First-principles data

Task: estimate the r2SCAN+rVV10 result for tetragonal KLiIn2Br8 (I-4m2).
Answer: mean energy of the filled bromine 4p states measured from the valence band edge -0.95 eV

Task: estimate the r2SCAN+U+rVV10 result for monoclinic CsTl2TiBr6 (C2/m).
Answer: abs(m_spin) on Ti (SOC) 0.88 Bohr magnetons

Q: What does r²SCAN give for tetragonal YRhCu2 (I4/mmm)?
A: The Cu–Cu nearest-neighbor distance is 2.73 Å and the shortest Y–Rh distance is 2.73 Å.

Q: What does r2SCAN+rVV10 give for triclinic CsNaSiS3 (P-1)?
A: The CBM effective mass is 2.10 mₑ.

Q: What does r2SCAN+U give for orthorhombic K2Co3(SO4)3(OH)2·2H2O (Cmc2_1)?
A: The stiffness coefficient c11 is 68.9 GPa, the stiffness coefficient c12 is 32.6 GPa, the stiffness coefficient c13 is 30.1 GPa, the stiffness coefficient c22 is 76.3 GPa, the stiffness coefficient c23 is 32.7 GPa and the stiffness coefficient c33 is 88.6 GPa.

Q: What does r²SCAN give for orthorhombic CuAlSeS (I2_12_12_1)?
A: The K/μ is 2.31, the longitudinal sound velocity is 5.47 km/s, the transverse speed of sound is 2.87 km/s, the mean sound velocity v_m is 3.21 km/s, the Debye temperature is 352 K and the minimum lattice thermal conductivity is 0.85 W/m-K.

Task: estimate the r²SCAN result for hexagonal SrYNi2P2 (P6_3/mmc).
Answer: λ_dip (reflectance) 410 nm and reflectivity at the dip 22 %

Q: What does r²SCAN give for YSc2Zn2 (P4/mbm)?
A: The spectral width of the hyperbolic regime is 0.00 eV and the mean imaginary part of the interband dielectric function from 800 to 2500 nm is 48.

Q: What does r²SCAN give for tetragonal NiAu3 (I4/mmm)?
A: The interband ε_2 at 0.5 eV is 92, the interband ε_2 at 0.75 eV is 59, the interband ε_2 at 1 eV is 42, the interband ε_2 at 1.25 eV is 29, the interband ε_2 at 1.5 eV is 23 and the interband ε_2 at 2 eV is 19.

Q: What does HSE give for BiZn2VO6 (P-1)?
A: The calculated direct gap E_g^dir is 4.07 eV, the calculated SOC-corrected band gap is 3.99 eV and the calculated lowest direct bandgap including spin-orbit interaction is 4.01 eV.
When it is measured, the band gap is 2.4 eV (powder, diffuse reflectance).

Q: What does r2SCAN+rVV10 give for monoclinic Tc3Se4I (P2_1/c)?
A: The m* of holes at 20° from the a-axis is 0.80 mₑ, the m*_h,b is 1.2 mₑ and the hole effective mass m_h* at 11° to the [101] axis is 1.4 mₑ.

Q: What does r2SCAN+rVV10 give for monoclinic C6H9Cl3O3 (P2_1)?
A: The electron mass parallel to the b-axis is 2.6 mₑ and the electron m* (∥ a) is 9.0 mₑ.